{"compound": "In2AlPAs2", "space_group": "P3m1, #156", "method": "SCAN", "formation energy [eV per atom]": -0.40}
{"compound": "Fe2Pd9Bi", "space_group": "I4/mmm", "system": "I4/mmm order with 56% unlike pairs", "method": "r2SCAN meta-GGA", "formation energy [eV per atom]": -0.17}
{"compound": "HfZrMo4O16", "space_group": "C2, #5", "system": "at p = 10 GPa", "method": "r2SCAN meta-GGA", "volume [Å³ per atom]": 11.9}
{"compound": "Li2TeF6", "space_group": "P312, #149", "method": "DFT (PBEsol)", "volume [Å³ per atom]": 12.3}
{"compound": "ErAgTe2", "space_group": "P-42_1m, #113", "system": "at p = 1 GPa", "method": "r2SCAN meta-GGA", "volume [Å³ per atom]": 28.8}
{"compound": "BaYPd4", "space_group": "F-43m", "method": "r2SCAN meta-GGA", "density [g/cm³]": 8.996, "mean distance to the nearest neighbour [Å]": 2.919, "lattice constant a [Å]": 7.837, "mean distance from the Pd site to its 6 nearest neighbours [Å]": 2.771}
{"compound": "tetragonal bismuth(III) oxybromide", "space_group": "P4/nmm, #129", "method": "rev-vdW-DF2", "volume [Å³ per atom]": 21.2, "measured": "volume = 20.64 Å³/atom (diffraction)"}
{"compound": "Hf2ZrTiO8", "space_group": "P-42m, #111", "system": "(001)-plane biaxial strain: -0.5%", "method": "DFT (PBEsol)", "remark": "doubtful", "hole mass (harmonic mean over directions) [m_e]": 2.308}
{"compound": "CaAg2Se4", "space_group": "I4_1/a, #88", "system": "at p = 1 GPa", "method": "r2SCAN meta-GGA", "lattice constant a [Å]": 7.367, "lattice constant c [Å]": 12.41, "density [g/cm³]": 5.638, "mean distance to the nearest neighbour [Å]": 2.569, "shortest distance from Ag to its first shell of neighbours [Å]": 2.493, "longest distance from Ag to its first shell of neighbours [Å]": 2.521}
{"compound": "CaFe2BiO6", "space_group": "R3, #146", "system": "AFM, alternating (0001) planes", "method": "r2SCAN meta-GGA", "lattice constant a [Å]": 5.471, "lattice constant c [Å]": 13.28, "density [g/cm³]": 6.609, "mean distance to the nearest neighbour [Å]": 2.009}
{"compound": "Hf10Si6C", "space_group": "P-31m, #162", "method": "r2SCAN meta-GGA", "density of states within about 0.4 eV of the Fermi level [states/eV per atom]": 0.464}
{"compound": "SrGeF", "space_group": "R-3m, #166", "method": "HSE06 hybrid DFT", "volume [Å³ per atom]": 21.0}
{"compound": "La4Si2O", "space_group": "I4/mmm, #139", "method": "MACE-MPA-0 (machine-learned potential)", "formation energy [eV per atom]": -1.23}
{"compound": "NbSn2Te6", "space_group": "C2/m, #12", "method": "r2SCAN+D3(BJ)", "density [g/cm³]": 6.554, "mean distance to the nearest neighbour [Å]": 2.848, "lattice constant a [Å]": 14.57, "lattice constant b [Å]": 3.918, "lattice constant c [Å]": 9.928, "β of the conventional cell [°]": 101.5}
{"compound": "HfPtS2Se2", "space_group": "Cm, #8", "method": "r2SCAN+rVV10", "shear modulus (Hill average) [GPa]": 14.98, "Young's modulus (Hill average) [GPa]": 39.40, "Poisson's ratio (Hill average)": 0.315}
{"compound": "Cd2WNbN4", "space_group": "P-6m2, #187", "method": "OFR2", "reflectance at 589 nm [%]": 34.12, "refractive index at 589 nm": 3.370, "extinction coefficient at 589 nm": 1.168, "refractive index at 193 nm": 2.345, "extinction coefficient at 193 nm": 2.466}
{"compound": "C16H8Br2N2O2", "space_group": "P2_1/c, #14", "method": "r2SCAN+rVV10", "hole mass (harmonic mean over directions) [m_e]": 4.164}
{"compound": "CrPt", "space_group": "Pmma", "system": "on the lattice of VPt", "method": "HSE06 hybrid DFT", "density of states within about 0.2 eV of the Fermi level [states/eV per atom]": 0.426, "mean Fermi velocity [10⁵ m/s]": 6.396}
{"compound": "Hf3Te4", "space_group": "C2/m, #12", "system": "at p = 4.5 GPa", "method": "mBEEF", "density of states within about 0.2 eV of the Fermi level [states/eV per atom]": 0.415}
{"compound": "CrAu3", "space_group": "Pm-3m, #221", "method": "PET-OMat-S (machine-learned potential)", "longitudinal speed of sound in a polycrystal [km/s]": 3.099, "transverse speed of sound in a polycrystal [km/s]": 1.204, "elastic Debye temperature [K]": 156.9}
{"compound": "NbSi2O6", "space_group": "P-31m", "system": "on the lattice of NbGe2O6", "method": "r2SCAN meta-GGA", "mean distance to the nearest neighbour [Å]": 1.877, "mean distance from the Si site to its 6 nearest neighbours [Å]": 1.843}
{"compound": "La8Zn6AlTl", "space_group": "Fmm2, #42", "method": "DFT (PBEsol)", "formation energy [eV per atom]": -0.23}
{"compound": "Cu2HgSc2S5", "space_group": "Cm, #8", "method": "r2SCAN meta-GGA", "mean electron effective mass [electron masses]": 0.54}
{"compound": "C5H12Cl2N2Pd", "space_group": "P212121", "system": "at 4.5 GPa", "method": "r2SCAN+rVV10", "change in volume [%]": -15.20}